When GeP (C2/m) is measured, the band gap is 0.9 eV. When tetragonal GeP is calculated with HISS, the computed band gap E_g is 0.00 eV.
We ran r²SCAN on a Ca2LaGa6(10-10) slab (#191) (d_slab = 19.1 Å) and found that its computed band gap E_g is 0.00 eV.
When the (11-20) surface of Sc3Zr (P-6m2) (8.1 Å film) is calculated with PBEsol, the computed band gap E_g is 0.00 eV.
We ran HSE12+SOC on a Li2NbO3(0 1 0) slab (#12) (d_slab = 4.4 Å) and found that its computed band gap E_g is 3.97 eV.
We ran HSE12 on Ta5W4Pt (#123) and found that its computed band gap E_g is 0.00 eV.
We ran r²SCAN on Hf5MoFe4 (#123) and found that its computed band gap E_g is 0.00 eV.
We ran rev-vdW-DF2 on a NbSiC2(1 0 0) slab (#31) (d_slab = 9.5 Å) and found that its computed band gap E_g is 0.00 eV.
When a PtAu5Cu6(0 0 1) slab (#71) (d_slab = 17.7 Å) is calculated with r²SCAN+SOC, the computed band gap E_g is 0.00 eV.
When a HfPd2Cu(1 0 0) slab (#139) (d_slab = 5.9 Å) is calculated with HSE06, the computed band gap E_g is 0.00 eV.
We ran HSEsol on MgAu8Al2 (C2/m) and found that its computed band gap E_g is 0.00 eV.
We ran HSE03 on a Cd4ZnS3Se2(0 1 0) slab (#8) (d_slab = 6.2 Å) and found that its computed band gap E_g is 2.46 eV.
When a KCaSbI6(11-20) slab (#149) (d_slab = 15.7 Å) is calculated with HSEsol, the computed band gap E_g is 2.98 eV.
When a Rh2Pt(1 1 0) slab (#139) (d_slab = 9.5 Å) is calculated with HSE12, the computed band gap E_g is 0.00 eV.
We ran HSE06 on a Ta5Ru(1 1 0) slab (#123) (d_slab = 4.5 Å) and found that its computed band gap E_g is 0.00 eV.
We ran HSE06 on RhPd (#164) and found that its computed band gap E_g is 0.00 eV.
When a sheet of Sn2PtSe6 (R-3) (1 layer) is calculated with HSE06, the computed band gap E_g is 2.15 eV.
When a sheet of SnTeS4 (Pmn21) (3 layers) is calculated with r²SCAN+D3(BJ), the computed band gap E_g is 0.94 eV.
We ran DD-r²SCANH on Ag3TaSSe3 (#160) and found that its computed band gap E_g is 3.04 eV.
We ran HISS on CoRu2PtNi3 (#44) and found that its computed band gap E_g is 0.00 eV.
We ran PBEsol on PdPt2Al (#123) and found that its computed band gap E_g is 0.00 eV.
When In3Ga2P2As3 (#8) is calculated with r²SCAN+D3(BJ)-ATM, the computed band gap E_g is 0.71 eV.
Measurements on bulk LaSb2 (Cmce) find a band gap of 0 eV (a metal, no gap). When the (010) surface of LaSb2 (P21/c) (3.6 Å film) is calculated with HSE06, the computed band gap E_g is 0.00 eV.
When a La2PdO2(1 0 0) slab (#139) (d_slab = 7.9 Å) is calculated with HSE06, the computed band gap E_g is 0.57 eV.
When a (100) thin film of CaCo2P2 (≈8-Å-thick layer, indices in the ordered crystal's lattice basis) is calculated with PBEsol, the computed band gap E_g is 0.00 eV.